{"compound": "Nb3Se5", "space_group": "P1", "system": "selenium-site chlorine (site 4 of 10), sublattice concentration 1/30", "method": "PBEsol", "computed E_LUMO − E_HOMO [eV]": 0.000}
{"compound": "C4MoTaZr2", "space_group": "P1", "system": "neutral molybdenum on the zirconium site (site 1 of 2), simulation box of 32 atoms", "method": "HSE06", "DOS near E_F (about ±0.4 eV) [states/eV per atom]": 0.251}
{"compound": "KO2Sc", "space_group": "P63/mmc", "system": "oxygen-site nitrogen, sublattice concentration 1/16", "method": "r2SCAN", "unit cell dimension a [angstrom]": 3.225, "c-axis lattice parameter [angstrom]": 12.20, "average distance from the dopant site to its 3 nearest neighbors [angstrom]": 2.196, "relative change in volume per atom [%]": 0.796}
{"compound": "PdSnS4", "space_group": "P2/m", "system": "sheet, 2 layers", "method": "HSE06+D3", "ionisation energy [eV]": 6.93}
{"compound": "As3BaMn3", "space_group": "P63/m", "system": "(0001) surface, d_slab = 8.2 Å", "method": "PBEsol", "DOS near E_F (about ±0.2 eV) [states/eV per atom]": 0.687, "spin polarization near the Fermi level [%]": 48.95, "max. atomic spin moment m_s [Bohr magnetons]": 0.668}
{"compound": "BaMgGe", "space_group": "P4/nmm", "method": "PBEsol", "V/N [Å^3/atom]": 27.8, "expt.": "volume 28.42 Å³/atom (diffraction)"}
{"compound": "BrI3LiMnNa", "space_group": "P1", "method": "HSE06", "net magnetization [μ_B/atom]": 0.71}
{"compound": "Bi2O6Se", "space_group": "Ccce", "method": "HISS+SOC", "remark": "doubtful", "harmonic average of the effective mass of holes over crystal directions [m₀]": 1.887}